Calculations on trigonal Cd2 F6 Hg1 (P-3m1) ((0001) in-plane biaxial strain of -3%) with GLLB-SC yield a calculated direct gap Eg,dir of 4.314 eV. With DFT-LDA, we obtain for trigonal Al2 As1 Sb1 (P3m1) (+2% [1-100] uniaxial strain) a calculated direct gap Eg,dir of 0.282 eV. Calculations on rhombohedral Al1 In3 O6 (R3) with PBE0@PBE yield a calculated direct gap Eg,dir of 3.865 eV. With PBE0, we obtain for macedonite (PbTiO3) a calculated direct gap Eg,dir of 4.290 eV. Calculations on Ba2ScNbO6 (P4/mmm) (+3% uniaxial strain along [110]) with DFT-LDA yield a calculated direct gap Eg,dir of 0.532 eV. With HSE06@PBE, we obtain for In2AlPAs2 (Cm) (at 4.5 GPa) a calculated direct gap Eg,dir of 1.958 eV. Calculations on B3PAsSb (Cm) with HSE06 hybrid DFT yield a calculated direct gap Eg,dir of 1.683 eV. With HSE06 hybrid DFT, we obtain for trigonal Br2 I1 K3 (P-3m1) a calculated direct gap Eg,dir of 4.652 eV. In experiments on SnTe (Fm-3m), the band gap is 0.18 eV (NaCl type, at L). With PBE0, we obtain for rock-salt SnTe (Fm-3m) a calculated direct gap Eg,dir of 0.869 eV. With mBJ, we obtain for orthorhombic Ga6 N1 P5 (C222) a calculated direct gap Eg,dir of 1.687 eV. With r2SCAN meta-GGA, we obtain for monoclinic Al2 In1 O8 Sc1 Sn2 (Pm) (P = 3 GPa) a calculated direct gap Eg,dir of 1.677 eV. With DFT (PBE), we obtain for AgLaO2 (R-3m) a calculated direct gap Eg,dir of 2.599 eV. With HSE06@PBE, we obtain for monoclinic Ge2 N4 Si1 (Cc) a calculated direct gap Eg,dir of 4.301 eV. With AM05, we obtain for Ge3Si3N8 (P-6) (-0.5% uniaxial strain along [0001]) a calculated direct gap Eg,dir of 3.238 eV. Calculations on tetragonal O3 Pb1 Zr1 (P4mm) with HSE06 hybrid DFT yield a calculated direct gap Eg,dir of 3.716 eV. Experiment gives WO3 (P21/c) a smallest direct gap of 3.5 eV (direct optical gap, photoelectrochemical). Calculations on ReO3-type WO3 with HSE06@PBE yield a calculated direct gap Eg,dir of 3.181 eV. When SnS1.25Se0.75 (alloy, P-3m1) is measured, the optical gap is 1.71 eV (300 K, piezoreflectance). With HSE06@PBE, we obtain for Sn4S5Se3 (Cm) a calculated direct gap Eg,dir of 1.290 eV. Calculations on rhombohedral Ga1 In1 O6 Zn3 (R3m) with DFT-LDA yield a calculated direct gap Eg,dir of 1.014 eV. As measured, AlP (F-43m) has a smallest direct gap of 3.6 eV (298 K). Calculations on 2H-AlP with HSE06 hybrid DFT yield a calculated direct gap Eg,dir of 3.231 eV. In experiments on unstrained LiGaO2 (Pna21), the band gap is 5.6 eV (powder, optical band gap). Calculations on alpha-LiGaO2 (R-3m) (+1.2% uniaxial strain along [11-20]) with WC yield a calculated direct gap Eg,dir of 4.079 eV. Calculations on a two-dimensional crystal of Pb2 S1 Se1 (uniaxially strained in-plane by +1%, normal to a shortest lattice vector) with DFT (PBE) yield a calculated direct gap Eg,dir of 1.481 eV. Calculations on In2Al2AsSb3 (Pmm2) with HSE06 hybrid DFT yield a calculated direct gap Eg,dir of 0.984 eV. Calculations on MgAl2SnO6 (R32) with HSE06@PBE yield a calculated direct gap Eg,dir of 3.299 eV. Calculations on rhombohedral Li2 Nb1 S6 Ta1 (R3) with DFT (PBE) yield a calculated direct gap Eg,dir of 0.944 eV. With HSE06@PBE, we obtain for LaSO (Cmce) (-2.25% biaxial strain in the (001) plane) a calculated direct gap Eg,dir of 3.185 eV. Calculations on monoclinic Ga1 In5 P6 (Pm) (-4.5% [010] uniaxial strain) with HSE06@PBE yield a calculated direct gap Eg,dir of 1.330 eV. With r2SCAN meta-GGA, we obtain for monoclinic Ge1 Hf1 O8 Sn2 (P2/m) (in the HfTi2GeO8 lattice) a calculated direct gap Eg,dir of 2.825 eV. With PBE+D3, we obtain for rhombohedral Cd5 S4 Se1 (R3m) a calculated direct gap Eg,dir of 0.765 eV. With DFT-LDA, we obtain for monoclinic Ge3 S3 Sb2 Te3 (Cm) ((100) in-plane biaxial strain of +1.5%, no out-of-plane cell relaxation) a calculated direct gap Eg,dir of 0.569 eV. Calculations on a two-dimensional crystal of Ge1 S4 Sb2 with HSE03 yield a calculated direct gap Eg,dir of 0.562 eV. With GW (G₀W₀@LDA), we obtain for trigonal Hf2 S3 Se1 (P3m1) a calculated direct gap Eg,dir of 2.148 eV. With PBE0, we obtain for WSTe (P-3m1) (-2.25% biaxial strain in the (0001) plane) a calculated direct gap Eg,dir of 2.675 eV.